Calculated properties

According to DFT (PBEsol), Ta substituting for Hf (next to 6 Te) in HfSeTe [P-6m2] (25% Ta) has a density of states within about 0.4 eV of the Fermi energy of 0.540 states/eV per atom. At the SevenNet-0 (machine-learned potential) level, Cr₂Nb₂CN [P4mm] shows a compression modulus of 257 GPa. According to DFT (PBE), CrTiO₄ (010) [Cmmm] (13.0-Å-thick slab) has a work function of 5.99 eV. At the DFT (PBE) level, Ga₂InPAs₂ (100) [Imm2] (4.0-Å-thick slab) shows a theoretical band-gap energy of 1.49 eV. According to DFT (PBEsol), Ti₂ZrHfO₈ [P422] (remark: doubtful) has a directional harmonic mean hole mass ⟨1/mh*⟩⁻¹ of 2.590 m₀. According to DFT (PBE), Mg₂AsI [R3m] has a lattice parameter a of 4.461 angstrom and a length of lattice vector c of 23.06 angstrom. At the DFT (PBEsol) level, manganese aluminum boride MAB phase (100) (5.7-Å-thick slab) shows a work function of 4.31 eV. According to rev-vdW-DF2, a two-dimensional crystal of MoW₂S₆ [Cm] (1-layer) (remark: doubtful: it includes the strain energy of another functional's geometry) has a formation energy of -0.96 eV atom⁻¹. At the DFT (PBE) level, Ir₂LaAs₂ [Cmme] shows a lattice parameter a of 6.123 angstrom, a b-axis length of 6.131 angstrom and a length of lattice vector c of 10.12 angstrom. According to HSE06@PBE, Zn₂PI (112̄0) [R3m] (8.1-Å-thick slab) has a theoretical band-gap energy of 2.86 eV. At the DFT (PBE) level, GaMnGe (100) [P4/nmm] (5.9-Å-thick slab) shows a density of states within about 0.2 eV of the Fermi energy of 0.745 states/eV per atom and a maximum local spin moment of 2.855 Bohr magnetons. At the r2SCAN+D3(BJ) level, As substituting for S (site 2 of 2) in In2SeS [Pm] (1 in 8) shows a substitution energy E_sub of 1.88 eV. According to r2SCAN meta-GGA, S substituting for Br in a sheet of NiBr2 (1 in 24) has a lattice parameter a of 3.644 angstrom, a vertical height h between the lowest and highest atoms of 2.948 angstrom, a ⟨dNN⟩ (dopant site, 3-fold coordination) of 2.291 angstrom and a relative change in area per atom of -1.182 %. According to HSE06@PBE, a (100)-oriented surface of HfZrO₄ (HZO) [P2₁] (15.1-Å-thick slab) has a theoretical band-gap energy of 5.40 eV. According to r2SCAN meta-GGA, a Si dopant on a Bi site in a sheet of BiTeI (bismuth telluroiodide) (biaxial strain ε∥ = +0.75%, Si doping level 25%) (remark: doubtful) has a theoretical largest eigenvalue gap in the neighborhood of the Fermi level of 0.721 eV. According to DFT (PBE), the (110) surface of ZnTe [F-43m] (13.1 Å film) has a surface energy σ of 0.24 J/m². When it is measured, the surface energy is 0.56 J/m² ((110) face, fracture energy, fracture experiments). At the HSE06@PBE level, a S dopant on a Te site (next to 3 W) in WMoTe₄ [P6̄m2] (1/16 substitution) shows a theoretical largest eigenvalue gap in the neighborhood of the Fermi level of 1.077 eV and a theoretical E_gap (HOMO-LUMO) of 1.077 eV. According to r2SCAN+rVV10, the neutral Hf vacancy in delta-hafnium nitride (54-atom supercell) (remark: doubtful) has a density of states within about 0.4 eV of the Fermi energy of 0.236 states/eV per atom. According to DFT (PBE), the (100) surface of Ta2AsP [Imm2] (10.1 Å film) (remark: doubtful: it includes the strain energy of another functional's geometry) has a surface energy σ of 2.36 J/m². According to DFT (PBEsol), 6H-SiC [P63mc] has a lattice parameter a of 3.081 angstrom and a length of lattice vector c of 15.12 angstrom. As measured, it has a = 3.07 Å (6H, 300 K). At the HSE06 hybrid DFT level, a (100)-oriented surface of ZrTiO₄ (zirconium titanate) [Pmn2₁] (5.8-Å-thick slab) shows a theoretical band-gap energy of 5.76 eV. Experiment gives bulk ZrTiO4 (alloy, Pbcn) a band gap of 3.65 eV (diffuse reflectance at room temperature). According to DFT (PBE), Ge₄Si [C2/m] has a theoretical band-gap energy of 0.26 eV. In experiments on Ge0.8Si0.2 (alloy, Fd-3m), the band gap is 0.86 eV (single crystal). According to MACE-MPA-0 (machine-learned potential), the neutral Li interstitial in KNbO₃ (potassium niobate) [Pm] (30-atom cell, μi = μi(pure element)) has an E_form of -0.91 eV. According to r2SCAN meta-GGA, a Sn dopant on a Co site in CoKO₂ [Cmme] (1/8 substitution) (remark: doubtful: it includes the strain energy of another functional's geometry) has a substitution energy E_sub of -0.20 eV. According to DFT (PBEsol), VTiO₄ (100) [P4̄2₁m] (9.1-Å-thick slab) has a maximum local spin moment of 0.978 Bohr magnetons. According to DFT (PBE), the neutral Mn self-interstitial in Mn₂Rb₃Cl₇ [I4/mmm] (24-atom supercell) has a largest host-atom relaxation distance of 1.179 angstrom. At the DFT (PBE) level, a (11-20) film of In2SbBi (about 7 Å thick ({110} on the underlying cubic axes)) shows an E_vac − E_VBM of 4.37 eV. At the PET-OMat-S (machine-learned potential) level, Si₃C₅ [P4̄3m] shows a mixing energy relative to C and Si in the Fd3̄m structure of 151.2 meV per atom. According to HSE06@PBE, a two-dimensional crystal of CdI2-type H₂ZnO₂ (1-layer) has an electron affinity of 1.28 eV. At the DFT (PBEsol) level, SnPdNiAu (112̄0) [P3m1] (6.0-Å-thick slab) (remark: doubtful) shows a density of states within about 0.2 eV of the Fermi energy of 0.751 states/eV per atom. At the DFT (PBEsol) level, SnTiCd₂O₆ [R3] shows a static dielectric constant κ of 17.5. At the MACE-MPA-0 (machine-learned potential) level, B substituting for Si in MgHfSi2O7 [C2] (1 in 6) shows a substitution energy E_sub of 2.80 eV.